{"formula": "Pb2SeTe", "sg": "I41/amd", "xc": "rSCAN", "volume per atom [Å³ per atom]": 32.3}
{"formula": "trigonal Co1 H6 K2 Mg1", "sg": "P-3m1", "xc": "r2SCAN", "volume per atom [Å³ per atom]": 13.9}
{"formula": "monoclinic Ge4 Pt2 Rh1", "sg": "C2/m", "xc": "PBEsol", "volume per atom [Å³ per atom]": 16.5}
{"formula": "monoclinic ordered In0.25Al0.75P0.5As0.5", "sg": "Cm", "xc": "r2SCAN+D3(BJ)", "volume per atom [Å³ per atom]": 22.6}
{"formula": "monoclinic Hg1 I4 Sn1 Tl2", "sg": "C2/m", "xc": "HSE06", "volume per atom [Å³ per atom]": 41.6}
{"formula": "CsCl-type PdIn", "xc": "rVV10", "volume per atom [Å³ per atom]": 18.5}
{"formula": "Li2O", "sg": "P42/mnm", "xc": "PET-OMAD-S (machine-learned potential)", "volume per atom [Å³ per atom]": 9.3, "lab value": "Li2O (Fm-3m): volume = 8.26 Å³/atom (diffraction)"}
{"formula": "rhombohedral Ba1 O3 Sb1", "sg": "R-3", "xc": "vdW-DF-C09", "volume per atom [Å³ per atom]": 15.4}